DFT results

Formula & Symmetry & Method & Remark & Result & observed \\
\hline
rhombohedral ScGaO$_3$ & R3c & GGA-PBE & - & ΔH$_f$ -2.62 eV per atom & - \\
monoclinic Rb$_2$CuAuBr$_6$ & P2$_1$/c & HSEsol & - & ΔH$_f$ -0.98 eV per atom & - \\
NiMnCr2O6 & R3 & r²SCAN & - & calculated direct gap E$_g$^dir 1.42 eV & - \\
ZnMn2PN4 & I-42m & r²SCAN & - & volumetric mass density 4.99 g/cm3; E$_{coh}$ 4.35 eV per atom; N(E$_F$) 0.091 per eV per atom & - \\
triclinic CuMo$_2$Cl$_7$ & P-1 & r2SCAN+rVV10 & - & ΔH$_f$ -1.12 eV per atom & - \\
tetragonal Ca$_3$Fe$_2$O$_5$Br$_2$ & I4mm & r2SCAN+rVV10 & - & largest site-resolved magnetic moment 3.56 Bohr magnetons; μ$_{0M}$ 0.00 T; energy of the lowest non-ferromagnetic order relative to the ferromagnetic state -307 meV per magnetic atom & - \\
rhombohedral NaSbSe$_2$ & R-3m & r²SCAN & - & volumetric mass density 4.86 g/cm3; E$_{coh}$ 2.89 eV per atom & NaSbSe2 (β, NaCl type, high-temperature modification, Fm-3m): density 4.73 g/cm³ (X-ray density) \\
Sr2Co2O5 & Pnma & r2SCAN+U & - & cell volume per atom 13.3 Å³ per atom & Sr2Co2O5 (Ima2): volume 13.36 Å³/atom (diffraction) \\
monoclinic Li$_3$B$_2$Cl$_9$ & P2$_1$ & r²SCAN & - & cell volume per atom 22.9 Å³ per atom & - \\
LuCdAl & Imma & r²SCAN & - & ΔH$_f$ -0.33 eV per atom & - \\
triclinic FeAu(CO$_3$)$_2$ & P-1 & r2SCANh & - & ΔH$_f$ -1.20 eV per atom & - \\
cubic Hg$_3$Te$_2$Cl$_2$ & I2$_1$3 & HSE & - & calculated VBM–CBM gap 2.95 eV & band gap 2.63 eV (295 K, absorption edge) \\
Tl4TiTe4 & P21/c & r2SCAN+rVV10 & - & rigidity modulus 8 GPa; E 21 GPa & - \\
monoclinic MnReF$_6$ & C2/m & r2SCAN+U & - & ΔH$_f$ -2.58 eV per atom & - \\
double perovskite Ca2FeMoO6 & - & GGA-PBE & - & ΔH$_f$ -2.30 eV per atom & - \\
hexagonal Co$_9$H & P6$_3$mc & r²SCAN & - & magnetization M 1.57 Bohr magnetons per atom & - \\
rhombohedral CsSnI$_3$ & R-3m & r2SCAN+rVV10 & - & volumetric mass density 4.56 g/cm3; formation energy ΔE$_{cp}$ relative to the most competing phases 32 meV per atom; E$_{coh}$ 2.76 eV per atom & - \\
monoclinic Ag$_2$S$_4$O$_{13}$ & C2 & HSE & - & calculated VBM–CBM gap 5.06 eV & - \\
Ca4EuO5 & I4/mmm & r²SCAN & the magnetic order is undecided & magnetization M 0.70 Bohr magnetons per atom & - \\
monoclinic K$_3$Mn$_2$CrO$_6$ & C2/m & r2SCAN+U+rVV10 & - & calculated VBM–CBM gap 1.23 eV & - \\
monoclinic NiCr(PO$_4$)$_2$ & C2/m & r²SCAN & - & magnetization M 0.00 Bohr magnetons per atom & - \\
rhombohedral Nb$_5$Co$_9$Ga$_3$Ge$_2$ & R3m & r²SCAN & - & volumetric mass density 8.81 g/cm3; formation energy ΔE$_{cp}$ relative to the most competing phases 54 meV per atom; E$_{coh}$ 5.11 eV per atom; N(E$_F$) 0.13 per eV per atom & - \\
orthorhombic LaTa$_4$B$_4$C & Pmmn & GGA-PBE & - & magnetization M 0.00 Bohr magnetons per atom & - \\
hexagonal Mn$_4$Ni$_3$Cu$_3$Ge$_2$ & P-6m2 & r²SCAN & - & magnetization M 0.00 Bohr magnetons per atom & - \\
tetragonal BaTi$_2$SnO$_6$ & P4mm & r²SCAN & - & rigidity modulus 35 GPa; E 89 GPa & - \\
cubic perovskite KBiO3 & Pm-3m & r²SCAN & - & magnetization M 0.00 Bohr magnetons per atom & - \\
trigonal GdTh$_2$O$_5$F & P-3m1 & r²SCAN & the magnetic order is undecided & largest site-resolved magnetic moment 6.85 Bohr magnetons; μ$_{0M}$ 0.63 T; energy of the lowest non-ferromagnetic order relative to the ferromagnetic state 0.0 meV per magnetic atom & - \\
tetragonal BaSrCeFeO$_6$ & I-4m2 & r²SCAN & - & largest site-resolved magnetic moment 3.08 Bohr magnetons; μ$_{0M}$ 0.00 T; energy of the lowest non-ferromagnetic order relative to the ferromagnetic state -10 meV per magnetic atom & - \\
trigonal ScHfFe$_3$Ga & P-3m1 & r²SCAN & - & magnetization M 0.00 Bohr magnetons per atom & - \\
trigonal PaRhP & P-3m1 & r²SCAN & - & cell volume per atom 18.4 Å³ per atom & - \\
orthorhombic EuLuAgTe$_3$ & Cmcm & r2SCAN+rVV10 & - & ΔH$_f$ -1.32 eV per atom & - \\
orthorhombic Y$_3$Pd$_4$Si$_4$ & Immm & r²SCAN & - & volumetric mass density 6.82 g/cm3; formation energy ΔE$_{cp}$ relative to the most competing phases 35 meV per atom; E$_{coh}$ 5.29 eV per atom; N(E$_F$) 0.56 per eV per atom & - \\